First-principles data

With PBE+D3(BJ), we obtain for a two-dimensional (2D) nanosheet of In6Te3Se2S (remark: doubtful) a conduction band minimum below the vacuum level of 4.24 eV.
With DFT (PBE), we obtain for rhombohedral TiRuO3 (R3c, no. 161) a ΔH_f of -1.97 eV/atom.
Experiment gives CdI2 (CdI2 type, P-3m1) a formation enthalpy of -203 kJ/mol, or -0.701 eV/atom. With r2SCAN+D4, we obtain for 4H-CdI2 (P63mc) (remark: doubtful: it includes the strain energy of another functional's geometry) a ΔH_f of -0.94 eV/atom.
Calculations on orthorhombic ordered Hf0.5Zr0.5O2 (Pmmn, no. 59) with DFT (PBEsol) yield a ΔH_f of -3.51 eV/atom.
With HSE06 hybrid DFT, we obtain for tetragonal CaSrTi2O6 (P4mm, no. 99) a computed minimum direct band gap of 3.912 eV.
Calculations on quartz-type gallium arsenate (-1.6% [11-20] uniaxial strain) with SevenNet-0 (machine-learned potential) yield a strain energy of 0.503 meV/atom and a uniaxial stress (tension positive) of -0.693 GPa.
With DFT (PBE), we obtain for monoclinic Ta4NbWCN5 (Pm, no. 6) (+2.25% [010] uniaxial strain) a largest W–ligand distance in the first coordination shell of 2.021 angstrom and an avg. transverse strain ε_T of -0.447 %.
With DFT (PBE), we obtain for NaLi2F3 (I4/mmm) (-1% uniaxial strain along [001]) a lattice parameter along the a axis of 3.104 angstrom, a unit-cell parameter c of 12.63 angstrom, a D_calc of 2.562 g/cm^3, an average nearest-neighbor distance of 2.003 angstrom, a smallest first-neighbour distance of sodium of 2.195 angstrom and a largest Na–ligand distance in the first coordination shell of 2.221 angstrom.
Calculations on CaPbSn2O6 (Amm2) with LAK (remark: doubtful: it includes the strain energy of another functional's geometry) yield a ΔH_f of -2.06 eV/atom.
Calculations on trigonal GaB5N5P (P3m1, no. 156) (-2.4% equibiaxial strain in (0001)) with DFT (PBE) yield a volume of 7.5 Å^3/atom.
Calculations on tetragonal CoGa2 (P4/mmm, no. 123) (at the lattice parameters of AgGa2) with r2SCAN meta-GGA yield a magnetic moment of 0.37 μB per atom.
Calculations on tetragonal Ba2TaSnO6 (P4/mmm, no. 123) with MACE-MPA-0 (machine-learned potential) (remark: without LO-TO splitting) yield a highest phonon wavenumber at q = 0 (without LO–TO splitting) of 554 cm^-1.
With LAK, we obtain for tetragonal La2YAl3O9 (P4/mmm, no. 123) (remark: doubtful) a hole effective mass (harmonic mean over directions) of 1.412 m0.
With DFT (PBEsol), we obtain for PbSiS4 (I-4) a volume of 25.4 Å^3/atom.
Calculations on orthorhombic InGaPSb (Pmm2, no. 25) (at the lattice parameters of InGaAsSb) with MACE-MPA-0 (machine-learned potential) yield a lowest zone-center optical phonon frequency (negative if imaginary) of 68.78 cm^-1.
With PET-OMat-S (machine-learned potential), we obtain for rhombohedral RuFe3Sn4 (R3, no. 146) a Voigt–Reuss–Hill shear modulus of 38.75 GPa, an E_Hill of 100.3 GPa, an elastic tensor component C11 of 144.5 GPa, an elastic tensor component C12 of 80.26 GPa, an elastic tensor component C13 of 32.56 GPa and an elastic tensor component C33 of 152.6 GPa.
With DFT (PBEsol), we obtain for tetragonal BaMn2SnO6 (P4/mmm, no. 123) a magnetic moment of 0.60 μB per atom.
Calculations on monoclinic Cd3Zn3S5Se (Cm, no. 8) with Stillinger-Weber (force field) yield a volume of 22.8 Å^3/atom.
With r2SCAN+rVV10, we obtain for monoclinic manganese tungstate (MnWO4) (P2/c, no. 13) (+4.5% equibiaxial strain in (100)) a computed energy band gap of 1.34 eV.
With RPBE, we obtain for monoclinic BiSbSTe2 (Cm, no. 8) (remark: doubtful: it includes the strain energy of another functional's geometry) a ΔH_f of -0.14 eV/atom.
With DFT (PBE), we obtain for BiSbO2Se2 (Cmmm) a volume of 21.6 Å^3/atom.
With DFT-LDA, we obtain for hexagonal Co4InTl (P-6m2, no. 187) (pressure: 2 GPa) a D(E) averaged from about 0.2 eV below to about 0.2 eV above E_F of 1.791 states/eV per atom, a near-E_F spin polarization of -66.62 % and a maximum atom-resolved spin moment of 1.274 Bohr magnetons.
Calculations on ScGa2N3 (P3m1) with DFT-LDA yield a ΔH_f of -1.15 eV/atom.
With PET-OMAD-S (machine-learned potential), we obtain for Sc2O2S (P63/mmc) (+0.5% uniaxial strain along [1-100]) a strain energy of 0.166 meV/atom and a uniaxial stress (tension positive) of 0.806 GPa.
Calculations on trigonal Co3Cu (P-3m1, no. 164) with DFT (PBEsol) yield a lattice parameter along the a axis of 2.463 angstrom, a unit-cell parameter c of 16.11 angstrom, a D_calc of 9.430 g/cm^3, an average nearest-neighbor distance of 2.423 angstrom, a smallest first-neighbour distance of cobalt of 2.403 angstrom and a largest Co–ligand distance in the first coordination shell of 2.526 angstrom.
With DFT (PBE), we obtain for monoclinic Cd2Sn4S3Se3 (P2/m, no. 10) (remark: doubtful: so small a gap may close between the k-points) a computed energy band gap of 0.06 eV.
In the lab, AlLaO3 (R-3c) shows a density of 6.51 g/cm³ (rhombohedral perovskite) and a = 3.792 Å (pseudocubic perovskite, single crystal, pseudocubic cell). Calculations on rhombohedral AlLaO3 (R-3c) with DFT (PBEsol) yield a D_calc of 6.583 g/cm^3, an average nearest-neighbor distance of 2.016 angstrom, a lattice parameter along the a axis of 5.353 angstrom, a unit-cell parameter c of 13.05 angstrom and a ⟨d_NN⟩ (La site, 6-fold coordination) of 2.578 angstrom.
With MACE-MPA-0 (machine-learned potential), we obtain for tetragonal LiLaIn6 (P4/mmm, no. 123) (+3% axial strain along [110] at fixed cross-section) (remark: without LO-TO splitting) a highest phonon wavenumber at q = 0 (without LO–TO splitting) of 209 cm^-1.
With DFT (PBE), we obtain for CaF2-type platinum dialuminide (-1% equibiaxial strain in (001)) a lowest zone-center optical phonon frequency (negative if imaginary) of 232.2 cm^-1.
With DFT (PBEsol), we obtain for CoPb (Pm-3m) a D(E) averaged from about 0.2 eV below to about 0.2 eV above E_F of 0.748 states/eV per atom, an average v_F of 3.855 10⁵ m/s, a near-E_F spin polarization of -22.88 % and a maximum atom-resolved spin moment of 1.011 Bohr magnetons.
Measurements on unstrained Si3N4 (P31c) find a volume of 10.49 Å³/atom (diffraction). Calculations on α-silicon nitride (P31c, no. 159) (-3.6% equibiaxial strain in (0001)) with SevenNet-0 (machine-learned potential) yield a volume of 10.2 Å^3/atom.
Experiment gives PbTe (Fm-3m) a Debye temperature of 176.9 K (from elastic constants, ultrasonic pulse echo). Calculations on rock-salt PbTe (Fm-3m) with DFT (PBEsol) yield a θ_D from elastic constants of 185.9 K.